We ran anisotropic Eliashberg theory in r²SCAN on Sc6O5N in P-3m1 and found that its Tc within anisotropic Migdal-Eliashberg theory at the r2SCAN level is 14.8 K. When the RuFeTe2Se2(010) surface in Pm (no spin) is calculated with r²SCAN+rVV10, the γ_surf is 1.30 J m-2. When rutile HfO2 in P4_2/mnm is calculated with HSE06 hybrid DFT, the theoretical E_g (direct) is 5.65 eV, the crystal density is 9.26 g cm⁻³ and the formation energy with respect to competing phases is 33 meV per atom. As measured, HfO2 (monoclinic, P21/c) has a smallest direct gap of 5.61 eV (powder, 300 K, diffuse reflectance). As measured, HfO2 (phase not stated) has a density of 10.108 g/cm³ (X-ray diffraction). When Ni3BiK2O8 in P2_1/c (temperature: 300) is calculated with Boltzmann equation in PET-OMat, on a structure that the potential relaxed and DFT didn't, the coherence (tunnelling) conductivity normalised to total κ_L at room temperature (BTE, MLIP force constants) is 31.00 %, the MLIP-BTE ratio of four-phonon to total scattering for heat-conducting modes at room temperature is 9.0 %, the phonon mean free path at 50% cumulative lattice thermal conductivity at room temperature (BTE, machine-learning potential) is 5.8 nm, the MLIP lattice thermal conductivity in the a direction at room temperature from the phonon BTE is 1.65 W m-1 K-1, the lattice thermal conductivity along the b axis at room temperature from the Boltzmann transport equation with a machine-learning potential is 0.40 W m-1 K-1 and the κ_ph ∥ c (300 K, BTE, ML potential) is 1.65 W m-1 K-1. When the Nb2BaO6(100) surface in Pbam is calculated with r²SCAN+rVV10, the γ_surf is 0.93 J m-2. We ran r2SCAN meta-GGA on Re2WC in P3m1 and found that its bulk modulus is 382 GPa. We ran r²SCAN with spin-orbit coupling on MgBiSeI3 in P3m1 and found that its VB-edge spin splitting Δ_v from r2SCAN is 82 meV, its r2SCAN spin splitting at the conduction band minimum is 275 meV, its linear-in-k spin-splitting parameter of the conduction band edge from r²SCAN is 2.09 eV Å, its proportion of Rashba-type spin texture at the CB edge calculated with r²SCAN is 100 % and its fraction of the CBM spin texture along a single axis (r2SCAN) is 50 %. We ran r2SCAN meta-GGA on Ba3Hf2O7 in I4/mmm and found that its formation energy from the elements is -3.52 eV per atom. We ran r²SCAN+rVV10 on NOF in Pnma and found that its bulk modulus is 8 GPa. We ran r2SCAN meta-GGA on Sc7CaO4 in R3m and found that its crystal density is 3.62 g cm⁻³, its formation energy with respect to competing phases is 156 meV per atom, its cohesive energy is 5.47 eV per atom and its DOS(E_F) is 0.47 per eV per atom. We ran MPB, on r²SCAN with the gap of HSE06 on BeBiSiBO6 in Pca2_1 and found that its shortest wavelength with anomalous dispersion in a waveguide is 663 nm. When InSb3Te6 in P2_1/m is calculated with r²SCAN+rVV10, the bulk modulus is 25 GPa. When Hf4InS7 in R-3m is calculated with r2SCAN meta-GGA, the crystal density is 6.47 g cm⁻³, the formation energy with respect to competing phases is 79 meV per atom, the cohesive energy is 5.60 eV per atom and the DOS(E_F) is 0.32 per eV per atom. When the Ni3CaB(211) surface in Pm-3m is calculated with r2SCAN meta-GGA, the γ_surf is 1.49 J m-2. We ran r²SCAN+rVV10 on Bi2SnCd in P-4m2 and found that its total magnetic moment per atom is 0.00 Bohr magnetons per atom. We ran DFT (PBEsol) on ZnTc4Nb3Si in I4mm and found that its shear modulus is 113 GPa and its E is 293 GPa. We ran r2SCAN meta-GGA on AlBe2LiS4 in I-4 and found that its total magnetic moment per atom is 0.00 Bohr magnetons per atom. When KSiH3 in P21/m is calculated with r2SCAN meta-GGA, the crystal density is 1.45 g cm⁻³, the formation energy with respect to competing phases is 42 meV per atom and the cohesive energy is 2.69 eV per atom. We ran r²SCAN+rVV10 on KNbO3 in Amm2 and found that its crystal density is 4.65 g cm⁻³, its formation energy with respect to competing phases is -90 meV per atom and its cohesive energy is 6.06 eV per atom. In the lab, it shows a density of 4.59 g/cm³ (298 K). We ran HSE06 hybrid DFT on CoLiSiO4 in P4_122 (temperature: 300) and found that its κ_ph at room temperature along the most thermally conductive direction, from the BTE at the HSE06 level is 46.89 W m-1 K-1, its Tr(κ_L)/3 of the isotope-pure crystal at room temperature from the phonon Boltzmann equation with HSE06 is 47.57 W m-1 K-1, its proportion of heat-carrying phonon scattering due to 4-phonon interactions at room temperature (Peierls-Boltzmann equation, HSE06 hybrid functional) is 1.3 %, its thermal-conductivity-weighted median phonon mean free path at room temperature from HSE06 BTE calculations is 158.4 nm, its 300 K lattice thermal conductivity (LTC) along a from the Peierls–Boltzmann equation using HSE06 is 46.89 W m-1 K-1 and its κ_ph,b (300 K, HSE06 BTE) is 46.89 W m-1 K-1. We ran r2SCAN meta-GGA on Zr3V3O in Fd-3m and found that its formation energy from the elements is -0.86 eV per atom. We ran r2SCAN meta-GGA on SnZn2S4 in I-4 and found that its total magnetic moment per atom is 0.00 Bohr magnetons per atom. When IrPt2O6 in P4_2/mnm is calculated with r2SCAN meta-GGA, the maximum local moment m_max is 0.39 μB, the μ_0M_s is 0.00 T, the spin polarization ratio at the Fermi energy (absolute value) is 0.00 % and the energy change from FM to the most stable non-FM ordering is -15 meV per magnetic atom. When ordered In0.25Ga0.75As in I-42m is calculated with r2SCAN meta-GGA, the volume is 24.1 Å3/atom. We ran r²SCAN+rVV10 on Ga2La2As in R-3m and found that its formation energy from the elements is -1.22 eV per atom. We ran r²SCAN+rVV10 on the GaHfSb(100) surface in Fdd2 and found that its work function is 4.10 eV. When Li3MgZrNb3W4O24 in R3 is calculated with HSE06 hybrid DFT, the theoretical band gap is 4.54 eV. We ran HSE06 hybrid DFT on α-Zn3P2 in P42/nmc (carriers: both) and found that its minimum vertical separation between the two lowest conduction bands near the CBM (HSE06) is 0.03 eV, its HSE06 minimum same-k energy spacing from the lowest conduction band to the next near the conduction band minimum (up to 5 eV) is 0.03 eV, its HSE06 hole effective mass along the lightest direction is 0.46 mₑ, its m_h* in the heaviest direction (HSE06) is 0.47 mₑ, its density of states effective mass of holes calculated with the HSE06 hybrid functional is 1.07 mₑ and its assured valence-band density of states effective mass at the HSE06 level is 1.07 mₑ. When the IrMgBa2O6(331) surface in Fm-3m is calculated with r2SCAN meta-GGA, the γ_surf is 1.23 J m-2. When Ti3ScC3 in Pm-3m is calculated with r2SCAN meta-GGA, the bulk modulus is 200 GPa. We ran r²SCAN, for the best-conducting or the mean polarisation on U2Mo2C3 in C2/m (wavelength: 633, thickness: 10) (remark: above a zero of ε1 at 0.34 eV that is too damped to count) and found that its lowest plasmon energy ħω_p (highest-conductivity or averaged polarization) is 17.37 eV. When the (101) surface of Gd2RhIrB4 in P21/m is calculated with r²SCAN+rVV10, the γ_surf is 2.05 J m-2.